First-principles data

Experiment gives GaAs0.75P0.25 (alloy, F-43m) a band gap of 1.72 eV (film, photoluminescence).
Q: What does HSE06@PBE give for ordered GaAs0.75P0.25 (space group #215)?
A: The theoretical bandgap is 1.60 eV.

Task: estimate the GGA-PBEsol result for a (110)-oriented surface of Fe2PtPd (space group #47) (6.5-Å-thick slab).
Answer: ⟨d_NN⟩ 2.595 Å, slab thickness d between the centres of the outermost atoms 4.364 Å and shortest interatomic distance 2.580 Å

Task: estimate the r2SCAN+D3(BJ) result for a substitutional S impurity at the Se site (S_Se) in 1T-SnSe2 (space group #164) (substitution level 1/18).
Answer: lattice parameter a 3.820 Å, c-axis lattice parameter 6.189 Å, mean dopant-site bond length (CN = 3) 2.602 Å and atomic volume change ΔΩ/Ω_0 -0.620 %

Q: What does r2SCAN+rVV10 give for a (010) film of BaSnS2 (film thickness ~12 Å)?
A: The theoretical lowest direct band-gap energy E_dir is 2.195 eV.

In experiments on BiSI (Pnma), the ionisation energy is 6.1 eV (approximate; BiOI contamination observed on sample surface).
Task: estimate the HSE06@PBE result for a (010)-oriented surface of demicheleite-(I) (BiSI) (6.2-Å-thick slab).
Answer: VBM depth below vacuum 6.13 eV

Q: What does BLYP give for a substitutional Cd impurity at the Sn site (Cd_Sn) in delta-AuSn (substitution level 1/16)?
A: The mean density of states in a window of roughly ±0.4 eV centred on E_F is 0.343 states/eV per atom.

Task: estimate the GGA-PBE result for a sheet of In5GaSe6.
Answer: VBM depth below vacuum 5.70 eV

Task: estimate the GGA-PBEsol result for a substitutional Ge impurity at the Sb site (Ge_Sb) in Na3SbO4 (space group #218) (substitution level 1/4).
Answer: theoretical maximum bandgap in the neighbourhood of the Fermi energy 2.217 eV and theoretical highest occupied to lowest unoccupied eigenvalue gap 0.000 eV

Task: estimate the MEAM (force field) result for a (11-20)-oriented surface of CrNi3 (space group #187) (3.7-Å-thick slab).
Answer: surface energy γ 1.98 J m-2

Task: estimate the r²SCAN result for Ba2ZrSnO6 (space group #225).
Answer: density ρ 6.654 g cm⁻³, ⟨d_NN⟩ 2.251 Å, lattice parameter a 8.337 Å and average distance from Ba to its 8 nearest neighbors 2.948 Å

Q: What does MACE-MPA-0 (machine-learned potential) give for Na2TaNbO6 (space group #146)?
A: The bulk modulus is 111 GPa.

Task: estimate the GGA-PBEsol result for a (001)-oriented surface of VW2Si6 (space group #71) (9.5-Å-thick slab).
Answer: surface energy γ 3.04 J m-2

Q: What does PET-OMat-S (machine-learned potential) give for SnSb (space group #119)?
A: The E_form is 0.04 eV atom⁻¹.

Q: What does rSCAN give for a neutral C interstitial (C_i) in hcp Zr (vs. pure elements, 36 atoms/cell) (remark: doubtful: it includes the strain energy of another functional's geometry)?
A: The E_form is -1.80 eV.

Q: What does GGA-PBEsol give for the (110) surface of NiCuAl2 (space group P4/mmm) (6.1 Å film)?
A: The E_vac − E_F is 4.79 eV.

Q: What does GGA-PBEsol give for CoP (space group Pnma)?
A: The mean density of states in a window of roughly ±0.4 eV centred on E_F is 0.485 states/eV per atom.